formula & space group & system & functional & remark & result & expt. \\
\hline
ScTi2N2 & Immm & (011) surface & r2SCAN meta-GGA & - & E_vac − E_F 3.71 eV & - \\
Ba7SiN6 & #60 & - & r2SCAN meta-GGA & - & modulus of rigidity (G) 25 GPa; elastic modulus (E) 66 GPa & - \\
α-elemental sulfur & - & - & HSE06+D3 & - & ΔE_f 0.00 eV per atom & S (monoclinic β, P21/c): formation enthalpy = 0.3 kJ/mol (relative to rhombic sulfur) \\
4H-zinc monosulfide & - & - & DD-RSH-CAM with spin-orbit coupling & - & calculated electronic band gap 4.09 eV & band gap = 3.85 eV (4H) \\
Cu2CdSiSe4 & #31 & - & strained cells' stresses (r2SCAN) & - & AMSET input longitudinal modulus 101 GPa & - \\
BaPdGe2 & #63 & - & r2SCAN meta-GGA & - & net magnetic moment μ 0.00 μ_B/atom & - \\
Er2ZnGe3 & #62 & - & r2SCAN meta-GGA & - & modulus of rigidity (G) 53 GPa; elastic modulus (E) 132 GPa & - \\
Ba5Ta2O10 & Cmc21 & - & r2SCANh & - & average volume per atom 17.1 Å³ per atom & - \\
LaSc2O4 & #63 & - & isotropic Eliashberg theory in r2SCAN & - & isotropic Migdal–Eliashberg critical temperature 0.1 K & - \\
manganese tungsten oxide & #13 & - & derived from displacements and Berry phases for the dielectric response (r2SCAN+U+rVV10) & - & lowest polar transverse optical phonon frequency ω_TO 150 1/cm & - \\
Ag3TaSe4 & P-43m & - & r2SCAN+rVV10 & - & calculated minimum direct energy gap 2.28 eV & - \\
GdTaO4 & P2/c & - & HSE06 hybrid DFT & - & calculated minimum direct energy gap 6.10 eV & - \\
Cu2In2TeS3 & #5 & - & HSE06 hybrid DFT & - & calculated minimum direct energy gap 1.16 eV; density 5.11 g/cc; formation energy with respect to competing phases 29 meV atom⁻¹ & - \\
AgZn2InTe4 & I-42m & - & r2SCAN+rVV10 & - & largest eigenvalue of κ_lat (r2SCAN, phonon BTE, T = 300 K) 3.79 W/mK; gain in phonon thermal conductivity at 300 K on removing isotope scattering (r2SCAN with a dispersion correction) 0.9 % & - \\
Sr2BiScO6 & P21/c & - & strained cells' stresses (r2SCAN+rVV10) & - & AMSET input longitudinal modulus 250 GPa & - \\
Sc2Zr2Co2In5 & Pbam & - & r2SCAN meta-GGA & - & calculated electronic band gap 0.00 eV & - \\
FeSi4P4 & #1 & temperature: 900, carriers: holes, doping: 19 & r2SCAN's bands with HSE06's correction to the gap (with spin-orbit coupling) & - & calculated band gap in the presence of spin-orbit coupling 1.85 eV & FeSi4P4 (P1): band gap = 1.18 eV (powder, diffuse reflectance) \\
double perovskite yttrium nickel manganite & - & - & r2SCAN meta-GGA & - & incompressibility 197 GPa & - \\
spinel CdSc2Se4 & - & - & r2SCAN+rVV10 & - & lattice contribution to the thermal conductivity along a at 300 K (Boltzmann transport, r2SCAN functional) 4.94 W/mK; lattice thermal conductivity along the b axis at 300 K (BTE, r2SCAN) 4.94 W/mK; lattice contribution to the c-axis thermal conductivity at 300 K from Boltzmann transport theory at the r2SCAN level 4.94 W/mK; Λ_50 at 300 K (phonon BTE, r2SCAN) 103.2 nm; directionally averaged lattice thermal conductivity κ_l at 300 K for a monoisotopic composition (Peierls–Boltzmann equation, r2SCAN) 4.99 W/mK; four-phonon contribution to the total scattering rate of heat-carrying phonons at 300 K (BTE, r2SCAN) 11.3 % & - \\
1T-ZrTe2 & P-3m1 & - & r2SCAN+D4, with independent particles & - & optical constant k of the film at 248 nm 2.22; n (film, λ = 248 nm) 2.09 & - \\
FeSiB & #12 & - & r2SCAN, for the best-conducting or the mean polarisation & above a zero of ε1 at 0.60 eV that is too damped to count & lowest plasmon energy for the most conductive or the average polarisation 23.16 eV & - \\
fergusonite erbium orthotantalate & #15 & - & r2SCAN meta-GGA & - & ΔE_f -3.59 eV per atom & - \\
BiScO4 & P2/c & - & an independent-particle absorption spectrum (r2SCAN, shifted to HSE06's gap) & - & calculated optical absorption edge minus bandgap 0.24 eV & - \\
Ba3Mo2O7 & I4/mmm & - & r2SCAN meta-GGA & - & modulus of rigidity (G) 67 GPa; elastic modulus (E) 172 GPa & - \\